Computed values

| Compound | Symmetry | Theory | E_f [eV per atom] | expt. |
|---|---|---|---|---|
| cadmium tellurite | No. 62 | r²SCAN | -1.22 | CdTeO3 (phase not stated): formation enthalpy -645.6 kJ/mol (crystalline) |
| Ca4 H12 Rh2 Ru1 | No. 139 | r²SCAN | -0.65 | - |
| cubic strontium tin oxide | No. 221 | HSE06 | -2.24 | - |
| potassium dichloroiodate(I) | No. 58 | r2SCAN+rVV10 | -1.27 | - |
| B1 Ba1 H1 O3 | No. 14 | r²SCAN | -2.52 | - |
| F4 La1 Li1 | No. 82 | r²SCAN | -3.87 | - |
| Cd1 La1 Se3 Tl1 | No. 63 | r²SCAN | -1.32 | - |
| I2 In1 Rb1 | No. 123 | r2SCAN+rVV10 | -1.08 | - |
| Br4 Li1 Na1 Zn1 | No. 7 | r2SCAN+rVV10 | -1.40 | - |
| Na1 Te3 | No. 63 | r2SCAN+rVV10 | -0.35 | Na1 Te3 (P-3c1): formation enthalpy -210.6 kJ/mol, or -0.5457 eV/atom |
| SrCd | Pm-3m | r²SCAN | -0.34 | - |
| bismuth triselenide | No. 12 | r2SCAN+rVV10 | -0.40 | Bi2Se3 (R-3m): formation enthalpy -139.6 kJ/mol (powder, 298 K, EMF of concentration cells) |
| Mg2PdAs | Fm-3m | r²SCAN | -0.47 | - |
| Be1 Cs1 H3 | No. 59 | r2SCAN+rVV10 | -0.21 | - |
| F5 I1 Pb3 | No. 187 | r²SCAN | -2.17 | - |
| m-lithium metazirconate | - | r2SCAN+rVV10 | -3.00 | formation enthalpy -1762.3 kJ/mol, or -3.0442 eV/atom (298 K) |